Calculated properties

Within r2SCAN meta-GGA, Ta8Si3Ge (P422) is found to have a lowest optical phonon at the zone centre (negative if imaginary) of 101.2 cm⁻¹.
WTaAl2 (Cmmm) was studied in SevenNet-0 (machine-learned potential) (remark: doubtful: it relaxed to a cell whose proportions differ from the given one's by over 8%), where its volume equals 16.1 Å³/atom.
La₄S₄TeSe (C2/m, #12) was studied in HSE06 hybrid DFT, where its density equals 4.273 g/cm³, its mean distance to the nearest neighbour equals 2.908 Å, its lattice constant a equals 7.074 Å, its lattice constant b equals 14.17 Å, its lattice constant c equals 7.075 Å and its β of the conventional cell equals 102.6 °.
LaScO₃ (P-6m2, #187) (lattice fixed to that of LaYO₃) was studied in r2SCAN meta-GGA, where its mean distance to the nearest neighbour equals 2.308 Å and its mean distance from the Sc site to its 6 nearest neighbours equals 2.262 Å.
Within r2SCAN meta-GGA, CdHfN₂ (I4₁/amd, #141) is found to have a hole mass (harmonic mean over directions) of 0.596 m_e.
Within DFT-LDA, Hf₂AlN (Immm, #71) is found to have a computed band gap of 0.00 eV.
W2VMoC4 (R3m) was studied in GGA-PBEsol, where its lowest optical phonon at the zone centre (negative if imaginary) equals 55.48 cm⁻¹.
Ti5Cr (Cmmm) was studied in vdW-DF3-opt1, where its density of states within about 0.2 eV of the Fermi level equals 1.284 states/eV per atom.
BaPbNb₂O₆ (Fm-3m, #225) (under 7.5 GPa) was studied in HSE06 hybrid DFT, where its computed band gap equals 0.00 eV.
AgAlSnS4 (I-4) (+1.6% biaxial strain in the (001) plane, other dimensions held) was studied in DFT-LDA, where its energy relative to the unstrained cell equals 2.481 meV/atom and its mean in-plane stress, positive in tension equals 1.171 GPa.
Within PBEsol+SOC, Na₂CrOCl₅ (Cm, #8) is found to have a net moment of 0.11 μB/atom.
Ca2Zn3 (P-3m1) was studied in rSCAN (remark: doubtful: it includes the strain energy of another functional's geometry), where its energy of formation equals -0.19 eV/atom.
Within DFT-LDA, LiRhF₄ (Cmmm, #65) (uniaxially strained by +2.4% along [010]) is found to have a lowest optical phonon at the zone centre (negative if imaginary) of 27.87 cm⁻¹.
GeSnS₂Se₂ (Cm, #8) (lattice fixed to that of ZrSnS₂Se₂) was studied in r²SCAN+D3(BJ), where its lowest optical phonon at the zone centre (negative if imaginary) equals 77.07 cm⁻¹.
Be₂Cd₂Se₃S (Cm, #8) was studied in r2SCAN meta-GGA, where its volume equals 21.5 Å³/atom.
Within r2SCAN meta-GGA, Ga₂AlNP₂ (Imm2, #44) is found to have a lattice constant a of 3.614 Å, a lattice constant b of 3.671 Å, a lattice constant c of 15.08 Å, a density of 4.023 g/cm³, a mean distance to the nearest neighbour of 2.163 Å and a shortest distance from P to its first shell of neighbours of 2.294 Å.
CaMgSn (P6₃mc, #186) was studied in r2SCAN meta-GGA, where its volume equals 26.7 Å³/atom. When CaMgSn (Pnma) is measured, the volume is 26.68 Å³/atom (diffraction).
Within DFT-LDA, AgGaTe2 (R-3m) is found to have a density of states within about 0.2 eV of the Fermi level of 0.517 states/eV per atom and a mean Fermi velocity of 7.500 10⁵ m/s.
Within GGA-PBEsol, Cd₂Mg₂SSe₃ (Amm2, #38) is found to have a transverse speed of sound in a polycrystal of 1.906 km/s and an elastic Debye temperature of 215.2 K.
Within PBEsol+SOC, Fr₂TlGaCl₆ (Fm-3m, #225) is found to have an elastic constant C44 of 5.73 GPa, a Poisson's ratio (Hill average) of 0.326, a longitudinal speed of sound in a polycrystal of 2.645 km/s, a transverse speed of sound in a polycrystal of 1.345 km/s and an elastic Debye temperature of 143.2 K.
Mg₃ZnO₄ (P-6m2, #187) (under 6 GPa) was studied in DFT-LDA, where its volume equals 10.3 Å³/atom.
Li2SnF6 (P-31m) was studied in GGA-PBEsol (remark: without LO-TO splitting), where its top optical phonon equals 550 cm-1.
Cs₂SrCaI₂Br₄ (I4/mmm, #139) (lattice fixed to that of Cs₂SrMnI₂Br₄) was studied in HSE06 hybrid DFT, where its mean distance to the nearest neighbour equals 3.094 Å and its mean distance from the Ca site to its 6 nearest neighbours equals 2.868 Å.
MnFe₂Pb₃ (Cmmm, #65) was studied in GGA-PBEsol, where its density of states within about 0.2 eV of the Fermi level equals 0.751 states/eV per atom, its spin polarisation near the Fermi level equals 9.27 %, its shear modulus (Hill average) equals 45.36 GPa, its Young's modulus (Hill average) equals 114.6 GPa, its largest spin moment on one atom equals 2.776 μB and its Poisson's ratio (Hill average) equals 0.263.
SiH₃Br (Pmn2₁, #31) was studied in r²SCAN+D3(BJ), where its lowest optical phonon at the zone centre (negative if imaginary) equals 38.31 cm⁻¹.
Within HSEsol, CoPdCu₂N (P4/mmm, #123) (biaxially strained by -4.5% in the (001) plane) is found to have a net moment of 0.39 μB/atom.
Within rVV10, Sn₄Se₃S₃ (P2/m, #10) is found to have a density of states within about 0.4 eV of the Fermi level of 0.467 states/eV per atom, a highest zone-centre vibration of the computed cell of 238.1 cm⁻¹ and an energy of mixing from Sn2Se3 and Sn2S3 in the R-3m structure of 6.592 meV/atom.
Cs₂Na₂HgP₂ (R-3m, #166) was studied in r²SCAN+D3(BJ), where its mean electron mass equals 0.35 m_e.
Within DFT-LDA, Nb₃Co (Pm-3n, #223) (lattice fixed to that of Nb₃Rh) is found to have a net moment of 0.00 μB/atom.
Be₂ZnCdSe₄ (I-4, #82) was studied in RS-DDH, where its computed band gap equals 3.31 eV.
Within rev-vdW-DF2, CoNiSi₂ (Pmc2₁, #26) is found to have a density of states within about 0.2 eV of the Fermi level of 0.333 states/eV per atom.
Within mBEEF, pyrochlore Lu2Ti2O7 (Fd-3m) (+1% uniaxial strain along [001]) is found to have a computed smallest direct gap of 3.150 eV.